Calculated properties

formula	space group	system	observed	method	remark	volume [Å³/atom]
Ag₂S	#63	relaxed from Cmc2_1	Ag2S (P21/c): volume = 18.90 Å³/atom (diffraction)	DFT-PBEsol	-	19.4
ordered In₀.₅Ga₀.₅P₀.₅As₀.₅	#160	-1% (0001) biaxial strain	-	r2SCAN+D3(BJ)	-	23.6
Mg₂SiO₄	#55	-	Mg2SiO4 (Pnma): volume = 10.34 Å³/atom (diffraction)	rigid-ion Morse (force field)	-	9.4
AsTaO4	Cmmm	started as Cmmm	-	MACE-MPA-0+D3(BJ) (machine-learned potential)	-	12.3
Au₄Li	#166	-	-	PET-MAD-S 1.6 (machine-learned potential)	-	16.9
LiMnF₃	#167	-	-	MACE-MPA-0 (machine-learned potential)	not the ground state	12.7
Si3CGe2	P3m1	+0.75% biaxial strain in the (0001) plane	-	DFT-PBEsol	-	17.7
ordered Mo₀.₅W₀.₅N	#156	-	-	SevenNet-l3i5 (machine-learned potential)	-	10.5
MnS	Cmc21	-2.25% uniaxial strain along [100]	unstrained MnS (F-43m): volume = 21.95 Å³/atom (diffraction)	DFT-PBE	-	20.5
ordered In₀.₂₅Ga₀.₇₅As₀.₅Sb₀.₅	#6	-2% (001) biaxial strain	-	PET-OMat-S (machine-learned potential)	-	27.7
DyFe₆Al₆	#71	-	-	DFT-PBE	-	14.1
Ba2HfPbO6	P4/mmm	-	-	DFT-PBE	-	15.6
NaV4Cr3O12	P1	-	-	PBE+U	-	10.5
Ta2NbGe6	C222	+2% biaxial strain in the (010) plane	-	DFT-PBEsol	-	16.3
GdAgCu₅	#166	-	-	PBE+U	-	15.6
TaIrCo2	P4/mmm	-	-	MS2	-	12.7
Ba₂Zr₆BCl₁₇	#87	-1.2% (110) biaxial strain	unstrained Ba2Zr6BCl17 (I4/m): volume = 25.01 Å³/atom (diffraction)	PET-MAD-S 1.6 (machine-learned potential)	-	25.7
Ba₂ScTaO₆	#25	-1.5% [100] uniaxial strain	-	DFT-PBE	-	14.3
MgCd₂S₃	#186	under an applied pressure of 6 GPa	-	SevenNet-l3i5 (machine-learned potential)	-	23.0
CuAu-I In₀.₅Al₀.₅As	-	-	-	PET-OMat-S (machine-learned potential)	-	26.4
PtSn₄	#68	+1% (001) biaxial strain	unstrained PtSn4 (Ccce): volume = 23.39 Å³/atom (diffraction)	DFT-PBEsol	-	23.7
Mg₂PI	#156	-	-	PET-MAD-S 1.6 (machine-learned potential)	-	25.2
cubic perovskite KNbO₃	-	-1.2% [111] uniaxial strain	unstrained KNbO3 (P4mm): volume = 12.98 Å³/atom (diffraction)	DFT-PBEsol	-	12.6
Hf₂TiN₃	#164	-1.5% (0001) biaxial strain	-	CHGNet 0.3.0 (machine-learned potential)	-	10.9